Simulation summary

| formula | space group | case | observed | theory | remark | result |
|---|---|---|---|---|---|---|
| ZnCdSSe | Pm | uniaxial strain ε = +1% along [010] | Cd0.5Zn0.5S0.5Se0.5 (wurtzite, P63mc): band gap = 2.45 eV (film, 300 K, optical transmission) | revPBE+D3(BJ) | - | calculated Eg (direct) 1.055 eV |
| BaCd2Sb2 | P-3m1 | - | - | PBEsol+D3 | - | mean density of states in a window of roughly ±0.2 eV centred on EF 0.047 states/eV per atom |
| TaNbO4 | P2_1/c | under biaxial strain of -1.5% in the (010) plane | - | TPSS | - | mean density of states in a window of roughly ±0.4 eV centred on EF 0.393 states/eV per atom |
| diamond (C) | - | - | band gap = 5.5 eV (diamond, bulk) | HSE06 | - | calculated electronic band gap 5.56 eV |
| TaNb3As2P2 | Cm | under biaxial strain of -1% in the (001) plane | - | r²SCAN | - | cell parameter a 11.97 Å; b-axis lattice constant 3.343 Å; c-axis lattice parameter 6.875 Å; density ρ 8.442 g/cm3; average nearest-neighbor distance 2.546 Å; shortest Ta–X distance (X in the first shell) 2.513 Å |
| Sc3Al2N5 | C2/m | under biaxial strain of -3% in the (100) plane | - | PET-MAD-S 1.6 (machine-learned potential) | - | ΔE vs. the undeformed cell 30.30 meV per atom; mean in-plane stress σ∥ (positive = tensile) -16.85 GPa |
| Ag2In2NF | P4mm | pressure: 10 GPa | - | PBE | - | calculated electronic band gap 0.00 eV |
| alpha-quartz SiO2 | P3221 | +1% biaxial strain in the (0001) plane | unstrained SiO2 (α-quartz (low quartz), P3121): density = 2.65 g/cm³; unstrained SiO2 (α-quartz, P3221): a = 4.914, c = 5.405 Å | PBEsol | - | cell parameter a 4.997 Å; c-axis lattice parameter 5.434 Å; density ρ 2.547 g/cm3; average nearest-neighbor distance 1.621 Å; shortest Si–X distance (X in the first shell) 1.621 Å; largest Si–ligand distance in the first coordination shell 1.624 Å |
| CeCdCuO4 | I4mm | - | - | r²SCAN | - | formation energy per atom -2.04 eV per atom |
| chalcopyrite ZnGeAs2 | - | uniaxial strain ε = -1% along [001] | unstrained ZnGeAs2 (I-42d): volume = 22.40 Å³/atom (diffraction) | PBE+D3(BJ) | - | cell volume per atom 22.5 Å³ per atom |
| SiSe2 | I-42d | fixed SiS2 cell | unstrained SiSe2 (phase not stated): band gap = 2.4 eV | GW (G₀W₀@PBE) | - | calculated electronic band gap 2.14 eV |
| GaF3 | R-3c | - | band gap = 9.6 eV (rhombohedral) | PBE | - | calculated electronic band gap 4.62 eV |
| Na4SrSe2F2 | P4/mmm | - | - | r2SCAN+D3(BJ) | doubtful | directionally averaged hole effective mass (harmonic mean) 1.415 m_0 |
| Mo2N | P6_3/mmc | - | - | rVV10 | - | mean density of states in a window of roughly ±0.2 eV centred on EF 0.816 states/eV per atom |
| Hg3SeTe2 | P-3m1 | - | - | MACE-MPA-0 (machine-learned potential) | - | cell volume per atom 27.9 Å³ per atom |
| ZrMoC2 | R-3m | uniaxial strain ε = -3.6% along [0001] | - | LDA | - | mean density of states in a window of roughly ±0.2 eV centred on EF 0.350 states/eV per atom; Fermi velocity averaged over the Fermi surface 4.892 10⁵ m/s; ΔE vs. the undeformed cell 21.14 meV per atom; σ_uniaxial (tensile > 0) -16.74 GPa |